Simulation summary

orthorhombic ZnGeN<sub>2</sub>, carbon-for-nitrogen substitution (CN) by the study of a defect (r2SCAN+rVV10, against HSE06's band edges) -> energy of formation of the defect with the Fermi energy at the gap centre, in the growth limit that favours it 2.44 eV
hexagonal Li<sub>2</sub>O<sub>2</sub> in P6<sub>3</sub>/mmc, #194 by HSE06 hybrid DFT -> mean atomic volume 8 Å^3/atom [experiment: volume = 8.37 Å³/atom (diffraction)]